{"compound": "C6H7N3O3", "space_group": "P21/c, no. 14", "system": "biaxially strained by +1.6% in the (001) plane", "expt.": "unstrained C6H7N3O3 (P21/c): volume = 8.66 Å³/atom (120 K, diffraction)", "method": "rVV10", "cell volume per atom [Å³/atom]": 9.1}
{"compound": "Ti6In2N", "space_group": "P-3m1", "method": "PET-OMat-S (machine-learned potential)", "remark": "doubtful: the cell is unstable against strain in DFT", "C44 [GPa]": 56.90, "Poisson's ratio from the Hill-averaged bulk and shear moduli": 0.285, "longitudinal wave velocity of the polycrystalline aggregate [km s⁻¹]": 5.674, "transverse acoustic velocity v_T in polycrystalline form [km s⁻¹]": 3.110, "Debye temperature from elastic wave velocities [K]": 406.5}
{"compound": "Ti2TlN", "space_group": "R3m", "method": "MACE-MPA-0 (machine-learned potential)", "lowest zone-centre optic mode frequency (negative when imaginary) [cm⁻¹]": 68.09}
{"compound": "Co2FeGa", "space_group": "Fm-3m, no. 225", "method": "r2SCAN meta-GGA", "Debye temperature from elastic wave velocities [K]": 507.1}